{"compound": "CuMoRh2", "space_group": "C2/m", "method": "r2SCAN", "volume [Å3/atom]": 13.7}
{"compound": "Al5MnTi2", "space_group": "P4/mmm", "method": "PBEsol", "volume [Å3/atom]": 14.7}
{"compound": "HgKP", "space_group": "P63/mmc", "method": "r2SCAN+rVV10", "volume [Å3/atom]": 26.9}
{"compound": "Ti2OSe2", "space_group": "P63/m", "method": "r2SCAN+rVV10", "volume [Å3/atom]": 17.9}
{"compound": "BaMoS4", "space_group": "I41/a", "method": "r2SCAN", "volume [Å3/atom]": 28.6}
{"compound": "B2FeRh5Sc2", "space_group": "P4/mbm", "method": "r2SCAN", "volume [Å3/atom]": 13.1, "measured": "volume 13.13 Å³/atom (diffraction)"}
{"compound": "AlS3Sr2", "space_group": "P2/c", "method": "r2SCAN", "volume [Å3/atom]": 26.3}
{"compound": "Ni4SiSr", "space_group": "Cmcm", "method": "r2SCAN", "volume [Å3/atom]": 14.9}
{"compound": "AlC5Cr2Ti4", "space_group": "P63/mmc", "method": "r2SCAN", "volume [Å3/atom]": 10.8}
{"compound": "GeO6W2", "space_group": "P21/c", "method": "r2SCAN", "volume [Å3/atom]": 14.4}
{"compound": "AuCrF7", "space_group": "P21", "method": "r2SCAN+U+rVV10", "volume [Å3/atom]": 12.7}
{"compound": "ErNi2O5Sc", "space_group": "P-1", "method": "r2SCAN+U", "volume [Å3/atom]": 10.6}
{"compound": "AlN5Si3", "space_group": "P21/c", "method": "r2SCAN", "volume [Å3/atom]": 10.7}
{"compound": "GeHfS3", "space_group": "Pnma", "method": "vdW-DF-cx", "volume [Å3/atom]": 22.1}
{"compound": "AlCo2Mn", "space_group": "P4/mmm", "method": "r2SCAN", "volume [Å3/atom]": 11.7}
{"compound": "black dioptase (CuO3Si)", "space_group": "R-3", "method": "r2SCAN+U", "volume [Å3/atom]": 15.6, "measured": "volume 15.50 Å³/atom (diffraction)"}
{"compound": "BiAl2O5", "space_group": "Pnma", "method": "r2SCAN+rVV10", "volume [Å3/atom]": 10.6}
{"compound": "CCl7Tc", "space_group": "C2/m", "method": "r2SCAN+rVV10", "volume [Å3/atom]": 23.6}
{"compound": "CoEr4Mg", "space_group": "F-43m", "method": "r2SCAN", "volume [Å3/atom]": 24.9}
{"compound": "Ga2O3Ta", "space_group": "P2", "method": "r2SCAN", "volume [Å3/atom]": 13.8}
{"compound": "BaLi2O4Si", "space_group": "P63cm", "method": "HSE06", "volume [Å3/atom]": 12.6, "measured": "volume 12.55 Å³/atom (298 K, diffraction)"}
{"compound": "N4Ti2Zn3", "space_group": "P21/c", "method": "r2SCAN", "volume [Å3/atom]": 12.1}
{"compound": "HfO4Zn2", "space_group": "P4122", "method": "r2SCAN", "volume [Å3/atom]": 11.7}
{"compound": "GaHf3N5", "space_group": "I-4m2", "method": "r2SCAN", "volume [Å3/atom]": 12.4}